DFT results

1. AuPt$_3$Zn$_2$ (P4/mmm), (110) face, 8.0 Å film: r2SCAN theoretical energy gap 0.0 eV
2. AlCoGaHf$_2$Ir$_2$Ni (I2$_1$2$_1$2$_1$): PBEsol volumetric mass density 13.62 g cm⁻³, mean nearest-neighbour (NN) spacing 2.651 Å, a-axis lattice constant 6.158 Å, b lattice parameter 6.160 Å, lattice constant c 12.29 Å, mean Al–neighbor distance (8 nearest neighbors) 2.643 Å
3. C$_3$Hf$_2$Zr (P$\bar{3}$m1), neutral V$_\text{Zr}$ center, 36-atom cell: mBEEF electronic density of states near the Fermi level (within about 0.4 eV) 0.282 states/eV per atom
4. CaGa$_2$PdPt (P4/nmm), (100) face, 6.1 Å film: r2SCAN workfunction 3.7 eV
5. AuCa$_6$Zn$_5$ (Cmmm): BEEF-vdW (remark: doubtful: it includes the strain energy of another functional's geometry) formation energy from the elements -0.3 eV atom⁻¹
6. ScPt2In (P4/mmm), (110) surface, 7.3 Å film: SCAN+rVV10 electronic density of states near the Fermi level (within about 0.2 eV) 0.327 states/eV per atom
7. AgLa$_3$O$_6$ (P2/m), (110) face, 9.5 Å film: r2SCAN surface energy per unit area 0.8 J m-2
8. ordered W$_{0.5}$Mo$_{0.5}$O$_3$ (Pm), isolated sheet, 2 layers: HSE06@PBE theoretical energy gap 2.4 eV
9. Al$_6$NbNi$_3$Ta$_2$ (Cm), neutral V$_\text{Al}$ center (site 4 of 6), 36-atom cell, from the pure elements: HSE06 (remark: doubtful: it includes the strain energy of another functional's geometry) E$_{form}$ 2.9 eV
10. HfMgN$_2$ (I4$_1$/amd), Au$_\text{Mg}$ center, 1 in 8: PBEsol+SOC theoretical highest occupied to lowest unoccupied eigenvalue gap 0.000 eV
11. GaNi$_4$Pt$_4$ (I4/mmm), (110) face, 11.1 Å film: PBEsol surface energy per unit area 2.3 J m-2
12. Ba2PdSn6 (P-3m1), (10-10) surface, 17.8 Å film: HSE06 electronic density of states near the Fermi level (within about 0.2 eV) 0.283 states/eV per atom
13. YNbN2 (P63/mmc), (11-20) surface, 4.7 Å film: LDA electronic density of states near the Fermi level (within about 0.2 eV) 0.577 states/eV per atom
14. high-pressure clinoenstatite (MgO$_3$Si) (C2/c), Sb$_\text{Si}$ center, 25% Sb: r2SCAN a-axis lattice constant 9.413 Å, b lattice parameter 9.041 Å, lattice constant c 5.212 Å, average of the 4 shortest interatomic distances from the doping site 2.002 Å, relative change in mean atomic volume 6.786 %
15. Cu$_2$LaNi (P$\bar{1}$): AM05 (remark: doubtful: it includes the strain energy of another functional's geometry) formation energy from the elements -0.1 eV atom⁻¹
16. GeO$_8$SiSn$_2$ (C2): PBEsol average volume per atom 16 Å^3/atom
17. C$_2$HfTaV (R3m), B$_\text{C}$ center (next to 3 Ta and 3 V), 1 in 14: r2SCAN electronic density of states near the Fermi level (within about 0.4 eV) 0.466 states/eV per atom
18. B$_8$Co$_2$MnNi$_4$Pt (Cm): MACE-MPA-0 (machine-learned potential) average volume per atom 8 Å^3/atom
19. CoGaMnPt (F$\bar{4}$3m), (110) face, 8.4 Å film: rev-vdW-DF2 workfunction 5.0 eV
20. SSe$_4$Sn$_6$ (C2): r2SCAN (remark: doubtful: the cell and its end members may not have kept one structure) ΔE$_{mix}$ vs. C2/m Sn$_6$S$_5$ and C2/m Sn$_6$Se$_5$ -2.125 meV atom⁻¹
21. NbO$_5$V (P2$_1$/m), (010) face, 7.4 Å film: r²SCAN+D3(BJ) surface energy per unit area 0.7 J m-2
22. Co$_2$MgNb (Fm$\bar{3}$m), (110) face, 4.2 Å film: rVV10+SOC electronic density of states near the Fermi level (within about 0.2 eV) 0.998 states/eV per atom, largest local magnetic moment (spin contribution) 0.000 μ_B
23. Mg$_2$O$_7$V$_2$ (C2/m): PBEsol lowest q = 0 optical phonon frequency ν$_{opt}$ (minus sign if imaginary) 74.96 1/cm
24. Mo$_3$S$_3$Se$_5$V (P3m1), Sb$_\text{Se}$ center (site 4 of 5), 1 in 15: rVV10 electronic density of states near the Fermi level (within about 0.4 eV) 0.347 states/eV per atom, DOS spin polarization near E$_F$ -15.99 %, net spin magnetic moment per cell 2.301 μ_B, largest local magnetic moment (spin contribution) 0.739 μ_B
25. CsVP2S7 (C2): HSE06 largest local magnetic moment (spin contribution) 1.887 μ_B
26. CaGeO$_3$ perovskite (Pnma), (001) face, 5.3 Å film: vdW-DF electron affinity (EA) 2.5 eV
27. KRhTe$_2$ (R$\bar{3}$m), Mn$_\text{Rh}$ center, 1 in 7: r2SCAN substitutional energy 0.1 eV
28. BaSe$_3$ (Cmcm): PET-OMat-S (machine-learned potential) incompressibility 17 GPa
29. As$_2$Nb$_3$P$_2$Ta (Cm), (010) face, 6.8 Å film: PBEsol workfunction 4.7 eV
30. tetragonal perovskite O$_3$SrZr: PBEsol average volume per atom 14 Å^3/atom [measured: O3SrZr (Pnma): volume 13.79 Å³/atom (diffraction)]
31. Ga$_4$PdSc$_5$ (P4/mmm), (110) face, 4.7 Å film: PBEsol electronic density of states near the Fermi level (within about 0.2 eV) 1.115 states/eV per atom
32. NiAlS2 (I-42d), (110) surface, 3.7 Å film: PBEsol surface energy per unit area 0.5 J m-2